Simulation summary

Formula	Space group	System	measured	Method	Volume [Å³ per atom]
KFePdF6	P4mm	-	-	HSE06 hybrid DFT	16
GeNa4Se4	P-421c	-	-	DFT (PBE)	27
Pd(CN)2	Fdd2	-	-	r²SCAN+rVV10	17
osmium monosilicide (OsSi)	Pm-3m	-	OsSi (P213): volume 13.22 Å³/atom (diffraction)	DFT (PBE)	13
CeCl7Na3	P63mc	no spin	-	r²SCAN+rVV10	25
rubidium germanium iodide (RbGeI3)	Pna21	-	RbGeI3 (Pm-3m): volume 43.07 Å³/atom (diffraction)	r²SCAN+rVV10	41
Ag2AlF6Na	R-3	-	-	r2SCAN meta-GGA	12
RbAgHg2I6	P1	-	-	r²SCAN+rVV10	39
Cs2Nb3Rh3Te12	P1	-	-	r²SCAN+rVV10	35
F2La2MnP2	P-4m2	-	-	r2SCAN meta-GGA	19
BiSc2	I4/mmm	-	-	r2SCAN meta-GGA	24
iron tetraboride (FeB4)	Pnnm	-	volume 7.28 Å³/atom (diffraction)	DFT (PBE)	7
thallium monosulfide (TlS)	C2	-	TlS (I4/mcm): volume 25.76 Å³/atom (diffraction)	r²SCAN+rVV10	28
Br2OS	P21/c	-	-	r²SCAN+D4	27
B2Cs2CuO5	Cc	-	-	r²SCAN+rVV10	15
spinel MnSe4Yb2	-	-	-	r2SCAN meta-GGA	27